Calculated properties

Compound & Symmetry & Case & Theory & Remark & Mean atomic volume [Å^3/atom] & experimental value \\
\hline
Ni$_2$RuCuAl$_2$ & P-4m2, no. 115 & at 10 GPa & SevenNet-l3i5 (machine-learned potential) & - & 14.3 & - \\
cubic perovskite CsCaBr3 & Pm-3m & - & r2SCAN meta-GGA & - & 37.2 & - \\
LaYAl$_2$O$_6$ & I-42m, no. 121 & - & SevenNet-0+D3(BJ) (machine-learned potential) & - & 10.5 & - \\
1T-TiSe$_2$ & P-3m1, no. 164 & - & r2SCAN+rVV10 & - & 22.1 & volume = 21.60 Å³/atom (diffraction) \\
face-centered cubic Au & - & - & r2SCAN meta-GGA & - & 17.8 & volume = 16.88 Å³/atom (293 K, diffraction) \\
FeCoAs$_2$ & Pmn2$_1$, no. 31 & +2.4% biaxial strain in the (001) plane & DFT (PBEsol) & - & 13.2 & - \\
B2 RuHf & Pm-3m & - & LAK & - & 17.5 & volume = 16.77 Å³/atom (diffraction) \\
Sr$_2$ZrHfO$_6$ & Fm-3m, no. 225 & - & DFT (PBEsol) & - & 14.0 & - \\
GaBP$_2$ & P3m1, no. 156 & -0.8% biaxial strain in the (0001) plane & DFT (PBEsol) & - & 15.3 & - \\
NaPb$_3$ & P4/mmm, no. 123 & - & MACE-MPA-0 (machine-learned potential) & doubtful & 29.8 & NaPb3 (Pm-3m): volume = 29.13 Å³/atom (diffraction) \\
InAu$_2$Sb$_3$ & Imm2, no. 44 & - & DFT (PBE) & - & 28.9 & - \\
KAgSiF$_6$ & F-43m, no. 216 & - & r2SCAN meta-GGA & - & 15.4 & - \\
Ba$_2$SrTi$_3$O$_9$ & Cmmm, no. 65 & -0.8% uniaxial strain along [100] & SevenNet-l3i5 (machine-learned potential) & - & 12.8 & - \\
SiO$_2$ & P6$_2$22, no. 180 & - & DFT-LDA & - & 13.7 & volume = 13.23 Å³/atom (diffraction) \\
In$_2$GaAs$_3$ & Cc, no. 9 & - & SevenNet-0 (machine-learned potential) & - & 27.6 & - \\
Ga$_2$SiO$_5$ & Pnnm, no. 58 & +1% biaxial strain in the (010) plane & SevenNet-l3i5+D3(BJ) (machine-learned potential) & - & 12.0 & - \\
RhPtAl$_2$ & P4/mmm, no. 123 & - & r2SCAN meta-GGA & - & 13.8 & - \\
Rh$_5$PtB$_6$ & R32, no. 155 & +0.5% biaxial strain in the (0001) plane & MACE-MPA-0 (machine-learned potential) & - & 10.3 & - \\
V$_4$CN$_3$ & Cmmm, no. 65 & - & DFT (PBEsol) & - & 8.6 & - \\
AgCu$_3$As$_4$S$_4$ & Pm, no. 6 & -1% biaxial strain in the (001) plane & PET-OMat-S (machine-learned potential) & - & 20.5 & - \\
Cu$_2$GaAlO$_4$ & P-3m1, no. 164 & - & PW91 & - & 10.9 & - \\
PbGeS2 & Pmc21 & - & rev-vdW-DF2 & - & 23.3 & - \\
Ta3Hf2C5 & I4/mmm & - & r2SCAN meta-GGA & - & 11.6 & - \\
wurtzite GaP & P6$_3$mc, no. 186 & +0.75% biaxial strain in the (0001) plane & PBE+D3 & - & 21.2 & unstrained GaP (F-43m): volume = 20.24 Å³/atom (diffraction) \\
NaNiPO$_4$ & Pnma, no. 62 & - & PBE+U & - & 12.3 & - \\
CaCl2-type CaBr$_2$ & Pnnm, no. 58 & -1.2% biaxial strain in the (100) plane & MACE-MPA-0 (machine-learned potential) & - & 34.3 & unstrained CaBr2 (Pnnm): volume = 32.74 Å³/atom (diffraction) \\
Sr2NbZrO6 & P4/mmm & at 5 GPa & PET-OMat-S (machine-learned potential) & - & 13.7 & - \\
wurtzite MgO & - & +3% biaxial strain in the (11-20) plane & rigid-ion Morse (force field) & - & 12.4 & unstrained MgO (Fm-3m): volume = 9.35 Å³/atom (300 K, diffraction) \\
AlVC$_2$ & P3m1, no. 156 & +2% biaxial strain in the (0001) plane & PET-OMAD-S (machine-learned potential) & - & 10.7 & - \\
LaIr$_3$GeSi & P-6m2, no. 187 & - & DFT (PBEsol) & - & 17.0 & - \\
InAl$_3$AsBi$_3$ & Cm, no. 8 & +2.4% biaxial strain in the (001) plane & r2SCAN meta-GGA & - & 31.8 & - \\
Na$_2$PdC$_2$ & P-3m1, no. 164 & at 5 GPa & rSCAN & - & 16.0 & - \\